DFT results

| compound | space group | method | remark | bulk modulus B [GPa] | observed |
|---|---|---|---|---|---|
| face-centered cubic cobalt | - | RPBE | - | 193 | bulk modulus 182 GPa (300 K) |
| NiAsO3 | R3c | SevenNet-l3i5 (machine-learned potential) | not the ground state | 156 | - |
| Y3InGaN5 | R3m | SevenNet-l3i5 (machine-learned potential) | - | 180 | - |
| SrPbZrHfO6 | Pm, no. 6 | SevenNet-l3i5 (machine-learned potential) | - | 131 | - |
| B1 hafnium carbide | - | DFT (PBE) | - | 241 | bulk modulus 241 GPa (298 K) |
| NbMo3Se8 | Pmm2, no. 25 | GFN1-xTB (tight binding) | doubtful: it relaxed to a cell whose proportions differ from the given one's by over 8% | 46 | - |
| NbMo2ReS8 | Imm2, no. 44 | PET-MAD-S 1.6+D3(BJ) (machine-learned potential) | - | 58 | - |
| Zn4TeSe3 | P-43m | PBEsol+D3 | - | 69 | - |
| YScIn2N4 | P2/m, no. 10 | MACE-MPA-0 (machine-learned potential) | - | 142 | - |
| Hf2SiO | R-3m, no. 166 | MACE-MPA-0 (machine-learned potential) | doubtful: it relaxed to a cell whose proportions differ from the given one's by over 8% | 136 | - |
| wurtzite magnesium telluride | P63mc, no. 186 | r2SCAN meta-GGA | - | 38 | - |
| InGaAlN3 | Imm2, no. 44 | MACE-MPA-0 (machine-learned potential) | - | 157 | - |
| ordered InTe0.5Se0.5 | P63mc, no. 186 | rev-vdW-DF2 | - | 23 | - |
| RbNb2O6 | Fd-3m | PET-OMat-S (machine-learned potential) | - | 88 | - |
| TaWAl6 | P4/mmm, no. 123 | PET-MAD-S 1.6 (machine-learned potential) | - | 137 | - |
| CoPt2NiSi4 | Pm, no. 6 | PET-OMat-S (machine-learned potential) | - | 178 | - |
| CoNi5Cu2Al8 | Cmmm, no. 65 | PET-OMat-S (machine-learned potential) | - | 150 | - |
| Hf3Si3N8 | R3, no. 146 | DFT (PBEsol) | - | 161 | - |
| ordered Sn0.625Si0.375 | P-43m, no. 215 | DFT (PBE) | - | 49 | - |
| Rb3K3Cu2O2 | P-4m2 | SevenNet-0 (machine-learned potential) | - | 19 | - |
| Na | Im-3m | DFT (PBEsol) | - | 8 | bulk modulus 6.42 GPa |
| YMn2O4 | C2/c, no. 15 | SevenNet-0 (machine-learned potential) | not the ground state | 110 | - |
| Si3C2Ge | P3m1 | MACE-MPA-0 (machine-learned potential) | - | 113 | - |
| NbMo | Cmmm, no. 65 | MACE-MPA-0 (machine-learned potential) | - | 250 | - |